We ran HSE on EuBiW2O9 in Pnma and found that its magnetization M is 0.5 μ_B/atom.

Experiment gives Co2B (I4/mcm) a volume of 8.85 Å³/atom (diffraction). When dicobalt boride (Co2B) in I4/mcm is calculated with AM05, the V/N is 8 A^3/atom.

When TiNiSn (F-43m) is measured, the Debye temperature is 417 K (calorimetric, low-temperature specific heat). We ran LAK on half-Heusler titanium nickel tin in F-43m and found that its sound velocity, longitudinal is 5.75 km/s, its vT is 3.33 km/s and its Debye temperature is 420 K.

When bytízite (Cu3SbSe3) (r2SCAN-optimized structure) is calculated with HISS, the calculated minimum direct band gap is 1.84 eV.